Within LDA, FePt (Pm-3m) (remark: not the ground state) is found to have a formation energy of 0.05 eV/atom. In experiments on FePt (P4/mmm), the formation enthalpy is -45.9 kJ/mol (give or take 0.02).
Hf2O6Th (P-31m) was studied in GGA-PBEsol, where its calculated band gap equals 4.52 eV.
Within GGA-PBE, O2PbSeSn (I4mm) is found to have a volume of 19.0 Å³/atom.
As2Cu3I2Ta (Cmm2) (+0.75% (010) biaxial strain) was studied in PW91, where its hole mass (harmonic mean over directions) equals 0.503 m_e, its energy relative to the unstrained cell equals 0.550 meV/atom and its mean in-plane stress, positive in tension equals 0.474 GPa.
Within GGA-PBE, B2 cobalt aluminide (Pm-3m) (-1% (001) biaxial strain) is found to have a density of 6.223 g/cm³, a mean distance to the nearest neighbour of 2.460 Å, a shortest distance from Co to its first shell of neighbours of 2.460 Å, a longest distance from Co to its first shell of neighbours of 2.460 Å and a strain normal to the (001) plane of 0.939 %. Experiment gives unstrained CoAl (Pm-3m) a density of 6.1 g/cm³.
Within GGA-PBEsol, a 2D sheet of HfSeTe (+1.5% in-plane biaxial strain) is found to have a work function of 4.79 eV.
Within SevenNet-l3i5 (machine-learned potential), Li2ZnGeO4 (C2/m) is found to have a volume of 9.4 Å³/atom.
Within GGA-PBE, ordered Hf0.75Zr0.25O2 (I-42m) (using the Hf3TiO8 cell parameters) is found to have a mean distance to the nearest neighbour of 2.056 Å and a mean distance from the Zr site to its 4 nearest neighbours of 2.071 Å.
BaO6SnZr2 (Pmm2) (-1% (001) biaxial strain) was studied in r²SCAN (remark: doubtful), where its hole mass (harmonic mean over directions) equals 2.232 m_e.
Ag6AsPS6 (R3) (+1.2% uniaxial strain parallel to [0001]) was studied in PET-OMAD-S (machine-learned potential), where its volume equals 20.2 Å³/atom.
Within GGA-PBEsol, O6Pb2SnZr (I4/m) (P = 16 GPa) is found to have a change in volume of -7.886 %.
Within r²SCAN, ScTaInAs (Pmmn) is found to have a formation energy of -0.37 eV/atom.
In2Pt3 (P63/mmc) was studied in GGA-PBEsol, where its lattice constant a equals 5.583 Å, its lattice constant c equals 13.73 Å, its density equals 14.61 g/cm³, its mean distance to the nearest neighbour equals 2.743 Å, its shortest distance from In to its first shell of neighbours equals 2.730 Å and its longest distance from In to its first shell of neighbours equals 2.884 Å. Experimentally, it has a = 5.576, c = 13.692 Å (hexagonal Pt3Tl2 type, 300 K, x-ray powder diffraction).
Within GGA-PBE, ordered Ta0.5Nb0.5C (R-3m) (-1.5% (0001) biaxial strain) is found to have a lowest optical phonon at the zone centre (negative if imaginary) of 99.33 cm⁻¹.
Within PBE+D3(BJ), ordered Cd0.5Hg0.5I2 (C2/m) is found to have a shear modulus (Hill average) of 7.18 GPa, a Young's modulus (Hill average) of 18.97 GPa and a Poisson's ratio (Hill average) of 0.321.
Within GGA-PBEsol, aluminum tantalate (AlTaO4) (Cmmm) is found to have a mean electron effective mass of 0.80 m_e.